{"compound": "cristobalite-type PNO", "space_group": "I212121, orthorhombic", "method": "PET-OMAD-S (machine-learned potential)", "mean atomic volume [Å^3/atom]": 12.7}
{"compound": "VPd2Ag", "space_group": "P4/mmm, tetragonal", "method": "MS1", "mean atomic volume [Å^3/atom]": 14.8}
{"compound": "FeNi3Al4", "space_group": "P4/mmm, tetragonal", "system": "+2.4% biaxial strain in the (100) plane", "method": "rev-vdW-DF2", "mean atomic volume [Å^3/atom]": 12.1}
{"compound": "Ti4Ni3PtGe4", "space_group": "P-43m", "method": "PET-OMAD-S (machine-learned potential)", "mean atomic volume [Å^3/atom]": 15.3}
{"compound": "rhombohedral LaFeO3", "space_group": "R-3c", "expt.": "LaFeO3 (Pnma): volume 12.14 Å³/atom (275 K, diffraction)", "method": "PBEsol", "remark": "doubtful", "mean atomic volume [Å^3/atom]": 11.2}
{"compound": "RbPtO6Cl", "space_group": "P312, trigonal", "system": "+0.5% uniaxial strain along [0001]", "method": "r2SCAN", "mean atomic volume [Å^3/atom]": 14.7}
{"compound": "VIrPb", "space_group": "F-43m, cubic", "method": "rSCAN", "mean atomic volume [Å^3/atom]": 19.4}
{"compound": "ScHf2N3", "space_group": "Immm", "method": "PET-MAD-S 1.6 (machine-learned potential)", "mean atomic volume [Å^3/atom]": 11.5}
{"compound": "L12 Al3Y", "space_group": "Pm-3m", "method": "WC", "mean atomic volume [Å^3/atom]": 18.9}
{"compound": "CuAgHgI4", "space_group": "I-4", "method": "PBEsol", "mean atomic volume [Å^3/atom]": 33.8}
{"compound": "CaZn2As2", "space_group": "P-3m1, trigonal", "expt.": "volume 21.03 Å³/atom (diffraction)", "method": "PET-MAD-S 1.6 (machine-learned potential)", "mean atomic volume [Å^3/atom]": 20.8}
{"compound": "ordered Sn0.25Si0.75", "space_group": "R3m, rhombohedral", "method": "PET-OMAD-S (machine-learned potential)", "mean atomic volume [Å^3/atom]": 23.3}
{"compound": "Ag6In", "space_group": "C2/m, monoclinic", "method": "r²SCAN+SOC", "mean atomic volume [Å^3/atom]": 17.9}
{"compound": "TiAsH", "space_group": "F-43m", "method": "r2SCAN", "mean atomic volume [Å^3/atom]": 15.6}
{"compound": "CaPdAl6", "space_group": "P4/mmm, tetragonal", "system": "-1.6% biaxial strain in the (001) plane", "method": "SG4", "mean atomic volume [Å^3/atom]": 18.8}
{"compound": "BaSb2O6", "space_group": "P4/mmm, tetragonal", "expt.": "BaSb2O6 (P-31m): volume 15.59 Å³/atom (294 K, diffraction)", "method": "PBEsol", "mean atomic volume [Å^3/atom]": 14.1}